## beta-Sn (I4₁/amd)
PBEsol results
volume per atom: 26.9 Å^3/atom
measured: volume = 27.05 Å³/atom (diffraction)

## intermetallic Li₂AuSn (F-43m), under 8 GPa
PBEsol results
remark: without LO-TO splitting
top zone-centre optical mode: 395 cm^-1

## zinc-blende CdS
PBEsol results
remark: doubtful
linear CTE α_avg (300 K): 3.467 10⁻⁶/K
measured: CdS (wurtzite, P63mc): linear thermal expansion coefficient = 4 10⁻⁶/K

## intermetallic TaWMo₂ (F-43m)
r²SCAN results
elastic tensor component C44: 97.38 GPa
Hill-averaged Poisson ratio: 0.311
polycrystalline longitudinal sound velocity: 5.438 km s⁻¹
transverse elastic wave velocity in the polycrystal: 2.850 km s⁻¹
θ_D from elastic constants: 375.2 K